Calculated properties

Pb₂ZnSe₃ [#156] by GLLB-SC -> calculated direct band gap 2.094 eV
simple cubic Bi [Pm-3m] by rSCAN -> bulk elastic modulus 49 GPa [expt.: Bi (R-3m): bulk modulus = 32.6 GPa]
Pb₂ZrTiO₆ [#38] by SevenNet-l3i5 (machine-learned potential) -> frequency of the lowest Γ-point optical mode (negative values denote imaginary frequencies) 20.65 cm⁻¹
rutile SnO2 [P42/mnm], +1.5% biaxial strain in the (001) plane by DFT (LDA) -> frequency of the lowest Γ-point optical mode (negative values denote imaginary frequencies) 120.1 cm⁻¹
LiAlPI [#160] by PET-OMAD-S (machine-learned potential) -> C44 7.39 GPa, Voigt-Reuss-Hill Poisson ratio ν_VRH 0.314, vL (polycrystal) 3.180 km/s, polycrystalline transverse sound velocity 1.655 km/s, Debye temperature ΘD from the average sound velocity 187.7 K
MnFePtCo₉ [#156] by DFT (PBE) -> mean atomic volume 12 Å^3/atom
In₂AlN₃ [#119] by PET-OMat-S (machine-learned potential) (remark: without LO-TO splitting) -> maximum zone-center phonon frequency (no LO-TO splitting) 626 cm⁻¹
NbTa₃Co₈ [#156] by DFT (LDA) -> density of states within about 0.4 eV of the Fermi energy 1.388 states/eV per atom
TaNb₃O₈ [#65], +1.8% [010]/[100] shear strain by DFT (PBEsol) (remark: doubtful: this method may have relaxed the cell to another structure than the given one) -> density of states within about 0.4 eV of the Fermi energy 0.461 states/eV per atom
Ni6BSi2 [P-62m] by DFT (PBE) -> formation energy from the elements -0.5 eV per atom
BaCoF₄ [#36], (001) in-plane biaxial strain of -0.5% by DFT (PBEsol) -> mean atomic volume 15 Å^3/atom [expt.: unstrained BaCoF4 (Cmc21): volume = 15.11 Å³/atom (296 K, diffraction)]
MoPt₂Si₃ [#26], +2% [100] uniaxial strain by DFT (r2SCAN) -> density of states within about 0.4 eV of the Fermi energy 0.194 states/eV per atom, strain energy 4.523 meV per atom, uniaxial normal stress (compression negative) 4.813 GPa
WPtSe₄ [#10] by DFT (LDA) -> density of states within about 0.2 eV of the Fermi energy 0.525 states/eV per atom
Pt₂Ni₂GeSi [#187] by DFT (PBE) -> calculated energy gap 0.0 eV
dolomite-type MgB₂SnO₆ by LAK -> calculated energy gap 4.8 eV
2H delafossite CuInO₂ by DFT (LDA) (remark: doubtful: it includes the strain energy of another functional's geometry) -> formation energy from the elements -1.3 eV per atom
CuBiSe₂ [#160] by DFT (PBE) -> formation energy from the elements -0.1 eV per atom [expt.: CuBiSe2 (phase not stated): formation enthalpy = -105.9 kJ/mol (298 K, EMF)]
MgZn₆O₇ [#12], -1.2% [010] uniaxial strain by DFT (PBEsol) -> longest Zn bond length in the first coordination shell 2.161 Å, average transverse strain 0.377 %
delafossite ScAgO₂ [#166] by SevenNet-l3i5 (machine-learned potential) -> shear modulus (VRH average) 32.70 GPa, polycrystalline Young's modulus (Hill) 90.16 GPa, C11 184.9 GPa, C12 70.13 GPa, C13 81.56 GPa, C33 310.8 GPa
Mn5Cu3 [I4/mmm] by MACE-MPA-0 (machine-learned potential) (remark: not the ground state) -> mean atomic volume 13 Å^3/atom
Ta₂NbC₃ [#174] by DFT (PBE) -> formation energy from the elements -0.1 eV per atom
In₂GaAlN₄ [#8], (001) in-plane biaxial strain of +1.6% by DFT (PBEsol) -> unit cell dimension a 12.53 Å, unit cell dimension b 3.380 Å, unit-cell parameter c 11.53 Å, ρ_calc 5.971 g/cm³, mean nearest-neighbour (NN) spacing 1.987 Å, minimum distance from N to its nearest neighbors 1.883 Å
thortveitite-type In₂Ge₂O₇ [#12], (001) in-plane biaxial strain of +3% by PET-OMat-S (machine-learned potential) -> mean atomic volume 14 Å^3/atom [expt.: unstrained In2Ge2O7 (C2/m): volume = 12.54 Å³/atom (diffraction)]
Al₆PAs₅ [#156] by DFT (LDA) -> reciprocal of the direction-averaged inverse hole effective mass 0.261 m_0